At the MACE-MPA-0 (machine-learned potential) level, Ta5Mn4Ni (P4/mmm, no. 123) shows a lowest optical phonon frequency at Γ (imaginary shown as negative) of 49.18 cm^-1.

According to GGA-PBEsol, MgCd2Te3 (C2) (+4.5% shear strain between [100] and [010]) has a strain-induced change in total energy of 2.807 meV per atom and a shear component of the stress tensor of 0.665 GPa.

According to CAM-B3LYP, CsAgRuCl6 (P312) has a computed energy gap of 1.96 eV.

According to GGA-PBEsol, CuRuAl2 (P4/mmm, no. 123) has a N(E) within ~0.4 eV of EF of 0.446 states/eV per atom.

At the r²SCAN level, Ta5Mo (Cmmm, no. 65) (pressure: 16 GPa) shows a V/N of 16.5 A^3/atom.

According to r²SCAN, WTiSn2Se8 (C2/m, no. 12) has a N(E) within ~0.4 eV of EF of 0.454 states/eV per atom.

At the HSE level, ScB3N4 (P-43m, no. 215) (ordered variant in P-42m) (remark: doubtful: a label or description may not fit the structure that was computed) shows an energy relative to the ordered P-43m structure of 0.000 meV per atom.

At the r²SCAN level, AuAgS4 (P2/c) (+3% biaxial strain in the (001) plane, other dimensions held) shows a computed direct gap Eg,dir of 0.986 eV.

According to rev-vdW-DF2, CS2 (P42/mnm, no. 136) has a V/N of 26.2 A^3/atom.

According to r²SCAN, NbNi (Pmma, no. 51) (+2.4% strain along [001], no Poisson relaxation) has a computed energy gap of 0.00 eV.

At the HISS level, LuB12 (Fm-3m, no. 225) shows a computed energy gap of 0.00 eV. Measurements on it find a band gap of 0 eV (a metal, no gap).

At the optB88-vdW level, ordered Cs0.5K1.5S (P-4m2, no. 115) (cell parameters taken from CsRb3S2) shows an effective mass of electrons of 0.35 m_e.